Simulation summary

We ran HSE06 on rhombohedral Al2SrSb2O7 in R32 and found that its theoretical Eg^dir is 4.69 eV and its theoretical band gap with SOC is 4.36 eV.

We ran RPBE on a trigonal Ga3Fe2(11-20) slab in P-3m1 (remark: on (11−20), next to Fe and Ga) and found that its RPBE energy barrier for N2 dissociation from the molecularly adsorbed state is 2.64 eV, its Ea(N2(g) dissociative adsorption, RPBE) is 2.31 eV, its dissociative chemisorption energy of N2 with fragments on neighbouring sites at the RPBE level is 1.14 eV and its RPBE energy of the N2 dissociation transition state relative to the gas-phase molecule and clean surface is 2.314 eV.

When a WC-type ZrSe(10-10) slab (slab: large) is calculated with RPBE, the RPBE ΔE_ads(*H) is -1.17 eV.

When tetragonal ordered CuIn0.5Al0.5S2 in I-4 is calculated with r²SCAN, the formation energy of the most stable exchange antisite pair is 0.09 eV.

When As_i in cubic ordered In0.75Ga1.25O3 in Ia-3d is calculated with r²SCAN, against HSE06's band edges, the ionization energy of the deepest defect level, measured from the nearer band edge is 1.63 eV.

We ran r²SCAN on Mo2AlC MAX phase in P63/mmc and found that its elongation of the equilibrium crystal shape is 1.33, its flatness of the minimum-surface-energy crystal shape is 1, its Wulff area fraction of the main facet family is 45 %, its average surface energy γ_avg of the Wulff particle is 2.16 J/m², its E_f of a 5 nm nanoparticle is 0.059 eV atom⁻¹ and its sphericity of the Wulff shape is 0.92.

We ran r²SCAN+rVV10 on the (001) surface of Y3IrO in Cmcm and found that its vacuum work function is 2.94 eV.

When defect chalcopyrite zinc indium selenide is calculated with r²SCAN+rVV10, the volume per atom is 26.8 Å3/atom. Experimentally, it has a volume of 26.60 Å³/atom (diffraction).

We ran r²SCAN on Bi2Ti2O7 in Fd-3m and found that its shear modulus μ is 81 GPa and its tensile modulus is 213 GPa.

When Sm3Hg5In in P63/mcm is calculated with r²SCAN (remark: 4f moments left out), the magnetic moment per atom is 0.00 μB per atom.

We ran r²SCAN on trigonal barium nickel tantalate in P-3m1 and found that its formation energy is -3.05 eV atom⁻¹.

When rhombohedral BiLa3S6 in R-3 is calculated with r²SCAN, the mass density is 4.56 g/cc, the E_hull (compound itself excluded from the hull) is 45 meV/atom and the cohesive energy Ec is 5.13 eV atom⁻¹.

We ran r²SCAN+rVV10 on orthorhombic MoBiO4 in Pnna and found that its formation energy is -1.83 eV atom⁻¹.

We ran r²SCAN+U+rVV10 on delafossite cuprous ferrite in R-3m and found that its max. atomic moment is 4.00 μB, its magnetic polarization J is 0.00 T and its lowest energy among non-FM spin configurations, referenced to FM is -11 meV per magnetic atom. Experimentally, it has an ordered moment of 4.4 μB (delafosite, for Fe) and a saturation moment per atom of 1.25 μB (delafossite, rhombohedral, powder, in a saturating field, 8 K, pulsed-field magnetization).

When monoclinic La2C2Te in C2/c is calculated with r²SCAN, the bulk modulus B is 66 GPa.

When the (0001) surface of GaGeS in P-3m1 is calculated with r²SCAN+rVV10, the E_surf is 0.13 J/m².

We ran r²SCAN on Br_i in orthorhombic Lu2CaO4 in Pnma (remark: with one O atom pushed out of its site, with the framework broken) and found that its Br binding energy (one added atom) is -3.96 eV.

When orthorhombic CdBaO2 in Pnma is calculated with HSE06 with spin-orbit coupling where it matters, over all directions, the electron effective mass is 0.34 m_e.

We ran r²SCAN+U on triclinic ordered SrMg0.75Cd0.25CoP2O8 in P1 and found that its volume per atom is 11.9 Å3/atom.

We ran r²SCAN on a hexagonal MnSc6Sb2(11-21) slab in P-62m and found that its E_surf is 1.22 J/m².

When tetragonal ordered ZnSn0.5Si0.5P2 in I-4 is calculated with r²SCAN+rVV10, with faces that a learned potential relaxed and DFT didn't, the formation energy of a 5 nm nanoparticle from MLIP-relaxed slabs (no DFT relaxation) is -0.148 eV atom⁻¹.

When orthorhombic HgMg2S3 in Fdd2 is calculated with r²SCANh, the magnetic moment per atom is 0.00 μB per atom.

When hexagonal Ag2Mg3La in P6/mmm is calculated with r²SCAN, the bulk modulus B is 53 GPa.

We ran RPBE on a tetragonal PtSrGe3(100) slab in I4mm (remark: on (100), C nearest to Ge, O to Ge and Sr) and found that its dissociative chemisorption energy of CO2 with fragments on neighbouring sites at the RPBE level is -0.03 eV.